Computed values

Within r2SCAN+SOC, the (010) surface of Al3InAsSb3 (Cm) (6.5 Å slab) (remark: doubtful: it includes the strain energy of another functional's geometry) is found to have a γ_surf of 0.61 J/m2.

Within HSE03, calcium-site lithium in intermetallic Ca2MgCu3Sn4 (C222) (site fraction 1/6) (remark: doubtful: this method may have relaxed the cell to another structure than the given one) is found to have a D(E) averaged from about 0.4 eV below to about 0.4 eV above E_F of 0.313 states/eV per atom.

Tantalum-site tungsten in intermetallic TaPtZn2 (P4mm) (site fraction 1/8) was studied in r²SCAN, where its a equals 2.847 Å, its c equals 7.347 Å, its avg. dopant–NN distance (12 neighbors) equals 2.792 Å and its ΔV_atom/V_atom equals -0.433 %.

Within r²SCAN, tantalum vanadium oxide (Ta2VO6) (C2/m) is found to have a theoretical band-gap energy of 1.07 eV.

The (110) surface of Hf4CoAg (P4/mmm) (8.9 Å film) was studied in mBEEF (remark: doubtful: it includes the strain energy of another functional's geometry), where its γ_surf equals 1.93 J/m2.

Potassium-site strontium in potassium lithium aluminum hydride (K2LiAlH6) (Fm-3m) (site fraction 1/8) was studied in PET-MAD-S 1.6 (machine-learned potential), where its substitutional energy equals -1.13 eV.

A neutral nickel vacancy defect (site 2 of 2) in cobalt nickel silicide (CoNi3Si8) (Cmmm) (supercell size: 24 atoms, reference: pure elements) was studied in r²SCAN, where its energy of formation equals 2.79 eV.

Rb3NbS2Te2 (Fmm2) was studied in HSE06, where its theoretical band-gap energy equals 2.27 eV.

A neutral silicon vacancy defect in strontium iridium cobalt silicide (Sr2IrCoSi2) (P-4m2) (supercell size: 24 atoms, reference: pure elements) was studied in HSE06 (remark: doubtful: it includes the strain energy of another functional's geometry), where its energy of formation equals 3.61 eV.

Within r²SCAN, Se substituting for P (site 1 of 3) in In3Ga2P5 (C2) (1 in 15) is found to have a substitutional energy of 0.72 eV.

intermetallic RhPd8 (I4/mmm) was studied in r²SCAN, where its D(E) averaged from about 0.4 eV below to about 0.4 eV above E_F equals 1.722 states/eV per atom.

Within r²SCAN, Ni substituting for Cr in CrIr7 (Fm-3m) (1 in 4) (remark: doubtful) is found to have an a of 7.651 Å, an avg. dopant–NN distance (12 neighbors) of 2.707 Å and a ΔV_atom/V_atom of -0.335 %.

The (10-10) surface of intermetallic Ca2Mg3Ag (P63/mmc) (5.3 Å slab) was studied in r2SCAN+D4, where its work function Φ equals 3.02 eV.

Within rVV10, Y2OBr2 (C2/m) is found to have a lowest q = 0 optical phonon frequency ν_opt (minus sign if imaginary) of 63.03 cm^-1.

Within HSE12s, the (110) surface of intermetallic Ti2MoPd (Fm-3m) (8.8 Å slab) is found to have a work function Φ of 4.42 eV.

The (100) surface of francium lithium mercury selenide (FrLiHgSe2) (I-4m2) (8.8 Å slab) was studied in TASK, where its ionization energy equals 5.02 eV.

Within r²SCAN, a neutral native phosphorus interstitial in In8PAs3Sb4 (R3m) (48-atom host supercell) is found to have a net spin magnetic moment per cell of 1.014 μB and a highest spin moment of any atom of 0.332 μB.

Within PBEsol, the (100) surface of PdAu2Zn6 (C2/m) (8.3 Å film) is found to have a γ_surf of 1.31 J/m2.

Sb substituting for Te (site 1 of 2) in In4Te2SeS (R3m) (1 in 8) was studied in r2SCAN+D3(BJ), where its ΔV_atom/V_atom equals -0.780 %.

palladium diselenide (PdSe2) (Pa-3) was studied in HISS, where its V/N equals 19.9 Å³ per atom. In experiments on PdSe2 (Pbca), the volume is 21.20 Å³/atom (diffraction).

Within r2SCAN+D3(BJ), BiAcLi2RbSb (C2/m) is found to have a m_h* (harmonic average over directions) of 0.277 m_0 and a ΔE_mix vs. P-3m1 RbLi2AcBi2 and P-3m1 RbLi2AcSb2 of 0.669 meV atom⁻¹.

Within PBEsol, a neutral copper vacancy defect in intermetallic Ti5MoCu2 (I4/mmm) (32-atom host supercell) is found to have a D(E) averaged from about 0.4 eV below to about 0.4 eV above E_F of 1.319 states/eV per atom.

Within LDA, a neutral Sn vacancy (4-fold site) in Sr2AuZn4Sn3 (P-4m2) (30-atom cell, from the pure elements) (remark: doubtful: it includes the strain energy of another functional's geometry) is found to have an energy of formation of 1.68 eV.

The (010) surface of Al2CuPd2Y3Mg (Amm2) (6.2 Å slab) was studied in r2SCAN+rVV10, where its theoretical band-gap energy equals 0.00 eV.